{"formula": "Ba₃Ga₃Si₂SbO₁₄", "sg": "P321, #150", "xc": "SevenNet-0 (machine-learned potential)", "atomic volume [Å³ per atom]": 14.7}
{"formula": "Cs₂TlCl₅", "sg": "I4mm, #107", "case": "-1.5% uniaxial strain along [110]", "measured": "unstrained Cs2TlCl5 (Pnma): volume = 32.49 Å³/atom (diffraction)", "xc": "r2SCAN0", "atomic volume [Å³ per atom]": 36.5}
{"formula": "Ag₇Sn₂", "sg": "P-3m1, #164", "xc": "r2SCAN", "atomic volume [Å³ per atom]": 18.8}
{"formula": "BaCaCuZn₄Ge₃", "sg": "P-4m2, #115", "case": "+1.5% biaxial strain in the (001) plane", "xc": "r2SCAN", "atomic volume [Å³ per atom]": 20.0}
{"formula": "3R-copper aluminum dioxide", "measured": "volume = 10.04 Å³/atom (diffraction)", "xc": "rigid-ion Morse (force field)", "atomic volume [Å³ per atom]": 9.8}
{"formula": "TiNiC₂", "sg": "P4/nmm, #129", "xc": "HSE06", "atomic volume [Å³ per atom]": 9.2}
{"formula": "VCrMo2C2N2", "sg": "P-3m1", "xc": "optPBE-vdW", "atomic volume [Å³ per atom]": 9.5}
{"formula": "Cu₄In₂Al₂S₆TeSe", "sg": "P1, #1", "case": "at 2 GPa", "xc": "PBEsol", "atomic volume [Å³ per atom]": 20.2}